Computed values

crystal, space group, system, theory, remark, result, experimental value
ZrS₂, "P-3m1, #164", -, PBE+D3(BJ), -, bulk modulus B_0 39 GPa, "bulk modulus = 32.7 GPa (powder, synchrotron XRD without pressure medium)"
CsAgF₂, "R-3m, #166", -, PET-MAD-S 1.6 (machine-learned potential), without LO-TO splitting, maximum zone-center phonon frequency (no LO-TO splitting) 250 1/cm, -
GeSi2N4, Cc, +1% biaxial strain in the (001) plane, GFN1-xTB (tight binding), -, E(ε) − E(0) 2.327 meV/atom; average in-plane stress (tensile positive) 3.386 GPa, -
SnPbSeTe, "P2₁/m, #11", (100)-plane biaxial strain: -1.2%, DFT (PBEsol), -, atomic volume 29.2 Å3/atom, -
ZnMg₂N₂, "P-3m1, #164", -, PET-OMat-S (machine-learned potential), -, atomic volume 11.6 Å3/atom, -
AlBN₂, "P-4m2, #115", (001)-plane biaxial strain: -2.4%, LDA (VWN), -, electron effective mass 0.50 m₀, -
MgCu₂Se₂, "P-4m2, #115", -, rSCAN, -, atomic volume 19.5 Å3/atom, -
CoRuAl, "F-43m, #216", constrained to the CoCuAl lattice, DFT-LDA, -, net magnetization 0.60 μB per atom, -
Ti₁₂In₂TlSn, "P-6m2, #187", -, MACE-MPA-0 (machine-learned potential), without LO-TO splitting, maximum zone-center phonon frequency (no LO-TO splitting) 190 1/cm, -
MgTiSe3, P4mm, -, LDA+U, -, electron effective mass 0.63 m₀, -
NiAs-type MnSe, -, -, DFT (PBE), -, atomic volume 19.1 Å3/atom, MnSe (P63mc): volume = 24.70 Å³/atom (diffraction)
GeSi₈C, "Imm2, #44", -, GFN1-xTB (tight binding), -, bulk modulus B_0 101 GPa, -